Calculated properties

[r²SCAN] HoGaO3 in Pnma: r2SCAN-BTE κl ∥ a at 300 K = 6.68 W/m-K, b-axis lattice thermal conductivity at 300 K from the Boltzmann transport equation with r2SCAN = 7.04 W/m-K, κph ∥ c (300 K, BTE, r2SCAN) = 7.22 W/m-K, phonon mean free path at which the normalized cumulative κL reaches 0.5 (BTE with r2SCAN, T = 300 K) = 52.9 nm, isotope-pure κph at T = 300 K, averaged over directions (BTE, r2SCAN) = 7.01 W/m-K, fractional four-phonon contribution to the inverse lifetime of heat-carrying phonons at 300 K from Boltzmann transport theory at the r2SCAN level = 7.1 %
[HSE06] ordoñezite (zinc antimonate): calculated minimum direct band gap = 2.77 eV, calculated band-gap energy (incl. SOC) = 2.77 eV; vs measured: band gap 3.31 eV (single crystal, 295 K, UV-vis absorption edge), band gap 3.38 eV (tri-rutile, single crystal, optical absorption)
[r²SCAN+rVV10] SrPdIn6 in P4/mmm, (001) surface: work function = 3.38 eV
[r²SCAN+U] Nb2CoMg2O8 in C2/c: density ρ = 4.86 g/cm3, energy relative to competing phases = 15 meV/atom
[r²SCAN] SrHg2In2 in I4/mmm: cell volume per atom = 27.3 A^3/atom
[r²SCAN] Ir2YO6 in P-31m: bulk modulus B0 = 165 GPa
[r²SCAN] (010) Re2Sc5C7 surface in Cmmm: surface energy γ = 2.17 J/m2
[r²SCAN] Ni6SiAs in P4/mmm: calculated band gap = 0.00 eV